Simulation summary

Task: estimate the PBE result for NiP (space group Fm3̄m).
Answer: magnetization M 0.00 μ_B/atom

Task: estimate the r2SCAN+U result for AgVSiO5 (space group Imm2).
Answer: magnetization M 0.00 μ_B/atom

Q: What does r2SCAN+U fit to orders give for MnVO₄ (space group I4₁md) (transition: Curie)?
A: The mean-field estimate of the Curie point from J_ij fitted to spin-configuration energies is 330 K, the Weiss constant from a fit to ordered spin states is 164 K, the magnon bandwidth W from a fit to the energies of magnetic configurations is 235 meV and the spin-wave stiffness constant from a fit to the energies of magnetic configurations is 108 meV Å².

Q: What does r2SCAN give for Hf₃Re₃B₂As (space group P6̄)?
A: The E_f is -0.67 eV atom⁻¹.

Q: What does r2SCAN give for GdMn₂GeSi (space group I4mm)?
A: The atomic volume is 17.7 Å³ per atom.

Q: What does r2SCAN give for Li₈Tc₆O₂₅ (space group P1) (spin polarisation off)?
A: The volumetric mass density is 3.62 g cm⁻³ and the cohesion energy is 4.90 eV atom⁻¹.

Task: estimate the r2SCAN result for Ca₂CdSnS₄ (space group Pmm2).
Answer: magnetization M 0.00 μ_B/atom

Q: What does PBEsol give for MgZrN₂ (space group I4₁/amd)?
A: The E_f is -1.50 eV atom⁻¹.

Q: What does the learned potential PET-MAD, at its own relaxed structure and not DFT's give for K2LiOI (space group P42/mnm)?
A: The average atomic volume calculated with a machine-learning force field (MLFF) is 27.19 Å³ per atom, the formation energy predicted by a machine-learning potential is -1.541 eV atom⁻¹ and the energy relative to competing phases (MLIP) is 152 meV/atom.

Task: estimate the r2SCANh result for Ca₆N₃IBr₂ (space group P3̄m1).
Answer: magnetization M 0.00 μ_B/atom

Task: estimate the PBE result for Bi₄MnS₇ (space group C2/m).
Answer: volumetric mass density 6.15 g cm⁻³, ΔE vs. competing phases 13 meV/atom and cohesion energy 3.34 eV atom⁻¹

Task: estimate the r2SCAN+U+rVV10 result for TlMnHI2 (space group P4/mmm).
Answer: largest atomic magnetic moment 3.91 Bohr magnetons, magnetic polarization J 0.00 T and magnetic energy difference ΔE = E_other − E_FM (lowest-energy other order) -46.8 meV per magnetic atom

Q: What does r2SCAN give for NaAl3V2O9 (space group P-3) (remark: the magnetic order is undecided)?
A: The magnetization M is 0.13 μ_B/atom.

Task: estimate the r2SCAN result for PrPtH₅ (space group Pmc2₁).
Answer: volumetric mass density 7.99 g cm⁻³ and ΔE vs. competing phases 25 meV/atom

Task: estimate the the Bethe-Salpeter equation (on r2SCAN's bands) result for Cs₃Sb₂I₆Cl₃ (space group P3̄m1).
Answer: E_b^BSE (lowest singlet exciton) 0.180 eV, energy separation from S_1 to the first bright excitonic state 0.000 meV, energy difference ΔE between the first non-dark singlet state and the lowest singlet state 0.000 meV, total oscillator strength f_tot of the first bright exciton 0.14 per nm³, oscillator strength f of the lowest-energy bright exciton, maximized over light polarization 0.4 per nm³ and singlet–triplet exchange splitting of the lowest exciton 132.8 meV

Task: estimate the r2SCAN+rVV10 result for CsNa₅Te₃ (space group P3̄m1).
Answer: theoretical energy gap 2.30 eV

Q: What does r2SCAN give for CaFeO3 (space group Im-3)?
A: The E_f is -2.26 eV atom⁻¹.

Task: estimate the r2SCAN+rVV10 result for Cs₂AgPS₄ (space group P1̄).
Answer: atomic volume 28.8 Å³ per atom

Task: estimate the r2SCAN result for MgMn₃Ni₃Ir (space group R3̄m).
Answer: largest atomic magnetic moment 3.73 Bohr magnetons, magnetic polarization J 1.56 T, magnitude of the spin polarisation P at the Fermi energy 83 % and magnetic energy difference ΔE = E_other − E_FM (lowest-energy other order) 79 meV per magnetic atom

Q: What does PBEsol give for Mg2Ni5In3 (space group R-3m)?
A: The E_f is -0.19 eV atom⁻¹.

Task: estimate the r2SCAN result for RbCu2O3 (space group I41/amd).
Answer: volumetric mass density 5.00 g cm⁻³, cohesion energy 3.80 eV atom⁻¹ and density of states at the Fermi energy 0.207 per eV per atom

Q: What does r2SCAN give for Sr₂ZnZrO₅ (space group Ima2)?
A: The magnetization M is 0.00 μ_B/atom.

Task: estimate the rev-vdW-DF2 result for rhombohedral CsGeCl₃ (space group R3m).
Answer: E_f -1.53 eV atom⁻¹

Q: What does r2SCAN give for LiMnF₃ (space group P2₁)?
A: The atomic volume is 11.7 Å³ per atom.

Q: What does r2SCAN give for NaCl₃ (space group Pm3̄n)?
A: The atomic volume is 20.4 Å³ per atom.

Task: estimate the r2SCAN result for GdThAsO₂ (space group Cmce).
Answer: theoretical direct band gap 1.23 eV

Q: What does r2SCAN give for Li₄La₃Sn₄ (space group Immm)?
A: The shear modulus G is 35.5 GPa and the Young's modulus is 85.7 GPa.

Q: What does r2SCAN give for Ti₈FeRh₃ (space group P4/mmm)?
A: The theoretical energy gap is 0.00 eV.

Q: What does r2SCAN+rVV10 give for Tl₄TbTe₅ (space group R3̄m)?
A: The E_f is -0.61 eV atom⁻¹.

Task: estimate the r2SCAN+U result for K2MnOF4 (space group P4/mmm).
Answer: atomic volume 15.7 Å³ per atom

Q: What does r2SCAN give for Ra₂NiN₂ (space group I4/mmm)?
A: The volumetric mass density is 7.70 g cm⁻³, the ΔE vs. competing phases is -51 meV/atom and the cohesion energy is 3.90 eV atom⁻¹.

Q: What does r2SCAN give for YbPt₃ (space group Pm3̄m)?
A: The atomic volume is 16.8 Å³ per atom.
In experiments on it, the volume is 16.67 Å³/atom (diffraction).